[rev-vdW-DF2] WMo₃S₂Se₄Te₂ (space group P3m1, No. 156): volume = 20.9 Å³ per atom
[PET-MAD-S 1.6 (machine-learned potential)] Cu3AsSe4 (space group Pmm2): volume = 21.6 Å³ per atom
[PET-OMat-S (machine-learned potential)] In₂Al₂PSb₃ (space group P4̄m2, No. 115): volume = 30.7 Å³ per atom
[PET-OMat-S (machine-learned potential)] AlB₅N₆ (space group P3m1, No. 156), at a pressure of 9 GPa: volume = 6.5 Å³ per atom
[PET-MAD-S 1.6 (machine-learned potential)] CdAlCl₅ (space group Immm, No. 71): volume = 24.7 Å³ per atom
[PET-MAD-S 1.6 (machine-learned potential)] RaSb₂O₆ (space group P3̄1m, No. 162): volume = 16.5 Å³ per atom
[SevenNet-l3i5 (machine-learned potential)] SmOH (space group R3̄m, No. 166): volume = 13.9 Å³ per atom
[DFT (PBEsol)] PuBi (space group Fm-3m): volume = 31.0 Å³ per atom
[hybrid DFT (HSE06)] Nb₃TiSi₂Sn₂ (space group P3m1, No. 156): volume = 18.7 Å³ per atom
[DFT (LDA)] Nb5Mo3 (space group P4/mmm), at 20 GPa: volume = 15.3 Å³ per atom
[DFT (r2SCAN)] K₃Na₂AuO₂Te (space group P4̄m2, No. 115): volume = 26.8 Å³ per atom
[TM] body-centered tetragonal In, +1% uniaxial deformation along [001]: volume = 25.1 Å³ per atom; vs observed: unstrained In (I4/mmm): volume 26.02 Å³/atom (diffraction)
[PET-OMat-S (machine-learned potential)] Sc2Pt11AuIn2 (space group I4/mmm): volume = 16.5 Å³ per atom
[PBEsol+D3(BJ)] Cd₃Zn₅Te₈ (space group R3m, No. 160): volume = 29.8 Å³ per atom
[r²SCAN+rVV10] benzene I (C₆H₆): volume = 9.2 Å³ per atom; vs observed: volume 10.30 Å³/atom (150 K, diffraction)
[HSE06+D3] ZnGa₂S₄ (space group P3̄m1, No. 164), at a pressure of 4 GPa: volume = 18.8 Å³ per atom
[DFT (r2SCAN)] TaB (space group Cmcm): volume = 11.3 Å³ per atom; vs observed: volume 11.21 Å³/atom (diffraction)
[DFT (PBEsol)] Cs₂AgCuTe₂ (space group P6̄m2, No. 187): volume = 34.4 Å³ per atom
[DFT (PBEsol)] Nb₇Si (space group I4/mmm, No. 139): volume = 16.9 Å³ per atom
[MACE-MPA-0 (machine-learned potential)] TiVAl (space group I4mm, No. 107): volume = 15.6 Å³ per atom
[HSE06+D3(BJ)] C₁₆H₂₀S₂ (space group P1̄, No. 2), at a pressure of 2 GPa: volume = 8.1 Å³ per atom
[DFT (r2SCAN)] AgYS₂ (space group Amm2, No. 38): volume = 22.9 Å³ per atom
[DFT (PBEsol)] Nb2MoO8 (space group Cmm2), -1.2% uniaxial strain along [010]: volume = 13.8 Å³ per atom
[DFT (PBEsol)] In₉SnBi₂ (space group P4/mmm, No. 123): volume = 26.8 Å³ per atom